{"compound": "VNIBr3", "space_group": "P-1", "method": "HSE06+D3(BJ)", "cell volume per atom [Å³/atom]": 27.5}
{"compound": "V2MoO8", "space_group": "Cmm2", "system": "+1% [100] uniaxial strain", "method": "vdW-DF-cx", "calculated Eg^dir [eV]": 1.353}
{"compound": "PtAgBi2", "space_group": "P-3m1", "method": "DFT-HSE06", "calculated E_gap [eV]": 0.00}
{"compound": "Pb2GeSi", "space_group": "I212121", "method": "PET-OMAD-S (machine-learned potential)", "bulk modulus B [GPa]": 44}
{"compound": "zinc-blende CdTe", "system": "+1% [111] uniaxial strain", "method": "rMS-RPBEl", "cell volume per atom [Å³/atom]": 36.0, "experiment": "unstrained CdTe (F-43m): volume = 34.01 Å³/atom (diffraction)"}
{"compound": "CsOsF6", "space_group": "R-3", "system": "-1.5% uniaxial strain along [1-100]", "method": "DFT-r2SCAN", "lowest zone-center optical phonon frequency (negative if imaginary) [cm-1]": 65.11}
{"compound": "ordered Cd0.75Zn0.25Se", "space_group": "R3m", "method": "DFT-PBEsol", "lowest zone-center optical phonon frequency (negative if imaginary) [cm-1]": 28.20}
{"compound": "Li2BaCaSb2", "space_group": "P-3m1", "method": "DFT-PBEsol", "remark": "doubtful: the gap is so narrow that the bands may be inverted", "me* [mₑ]": 0.37}
{"compound": "CuPt-type PdAg", "method": "SevenNet-0 (machine-learned potential)", "cell volume per atom [Å³/atom]": 16.8}
{"compound": "ilmenite CdSnO3", "space_group": "R-3", "system": "+2.4% biaxial strain in the (10-10) plane", "method": "DFT-r2SCAN", "lowest zone-center optical phonon frequency (negative if imaginary) [cm-1]": 99.38, "mean electronic dielectric constant ε∞": 4.390, "long-wavelength refractive index n∞ averaged over polarisation directions": 2.095}
{"compound": "TiSi5C6", "space_group": "P3m1", "method": "DFT-r2SCAN", "calculated E_gap [eV]": 1.16}
{"compound": "beta-Si3N4", "space_group": "P63/m", "system": "at 3 GPa", "method": "DFT-PBEsol", "cell volume per atom [Å³/atom]": 10.3, "experiment": "Si3N4 (P63/m) at ambient pressure: volume = 10.42 Å³/atom (diffraction)"}
{"compound": "Al2Ge4O11", "space_group": "P-1", "method": "HSE06+D3(BJ)", "me* [mₑ]": 0.44}
{"compound": "Y3Au2In", "space_group": "P4/mmm", "method": "WC", "enthalpy of formation [eV/atom]": -0.76}
{"compound": "delafossite CuInO2", "system": "+1% [0001] uniaxial strain", "method": "GW (G0W0@PBEsol)", "calculated Eg^dir [eV]": 1.865}
{"compound": "HfZrMoCu", "space_group": "F-43m", "method": "DFT-PBEsol", "bulk modulus B [GPa]": 154}